DFT results

monoclinic ordered In0.6Al0.4P0.4As0.6 (Cm) was studied in r²SCAN, where its volume equals 25 Å³/atom. Within GGA-PBE, ZrO2 (P42/nmc) is found to have a volume of 12 Å³/atom. Experimentally, it has a volume of 11.13 Å³/atom (diffraction).